Simulation summary

When Sb2S2Te (I4/mmm) (at 8 GPa) is calculated with DFT-PBEsol (remark: doubtful), the electronic DOS in a window of about ±0.2 eV centered on the Fermi energy is 0.113 states/eV per atom. When Sr2CoAl3O8 (P21) is calculated with PBE+U, the largest atomic spin magnetic moment is 3.040 μ_B. When GaAlSc4N6 (C2/m) (biaxial ε∥ = +0.8%, (001) plane) is calculated with PET-OMat-S (machine-learned potential), the volume is 10.9 Å^3/atom. When Cd2ScKF8 (Cm) (under uniaxial strain of +1.5% in the [010] direction) is calculated with MACE-MPA-0 (machine-learned potential), the E_strained − E_unstrained is 0.983 meV per atom and the applied uniaxial stress (σ > 0 for tension) is 1.115 GPa. We ran DFT-PBEsol on Cu3Ni (R-3m) (biaxial ε∥ = +1%, (0001) plane) and found that its volume is 11.2 Å^3/atom. When ScInGa2O6 (P-3m1) (-3% biaxial strain in the (10-10) plane) is calculated with DFT-PBEsol, the wavenumber of the lowest-lying optical phonon at the Brillouin zone centre (negative if imaginary) is 94.97 1/cm, the mean electronic dielectric constant ε∞ is 4.473 and the isotropically averaged refractive index n(λ → ∞) is 2.115. We ran DFT-r2SCAN on InSrGe (Pnma) and found that its calculated bandgap is 0.00 eV. In experiments on InSb (zinc blende, F-43m), the highest zone-centre phonon is 180 cm⁻¹ (Raman spectroscopy). When wurtzite indium(III) antimonide is calculated with DFT-PBE (remark: without LO-TO splitting), the highest Γ-point phonon frequency is 167 1/cm. When Al4GaInN6 (P3m1) ((0001) plane strained biaxially by +1.5%, remaining dimensions unchanged) is calculated with DFT-PBEsol, the avg. NN distance rNN is 1.928 Å, the d_min(N–first shell) is 1.886 Å and the d_max from N to its first coordination shell is 2.075 Å. We ran MACE-MPA-0 (machine-learned potential) on 3C-carborundum (F-43m) (under uniaxial strain of -1.2% in the [001] direction) and found that its wavenumber of the lowest-lying optical phonon at the Brillouin zone centre (negative if imaginary) is 747.3 1/cm. When WHf (P4/mmm) is calculated with DFT-r2SCAN, the cell parameter a is 2.817 Å, the unit cell dimension c is 4.669 Å, the calculated density is 16.24 g/cm^3, the avg. NN distance rNN is 2.817 Å and the shortest W–X distance (X any atom) is 2.817 Å. When Ni3Co3Cu2 (P-4m2) is calculated with DFT-PBEsol, the ΔEf is 0.10 eV atom⁻¹.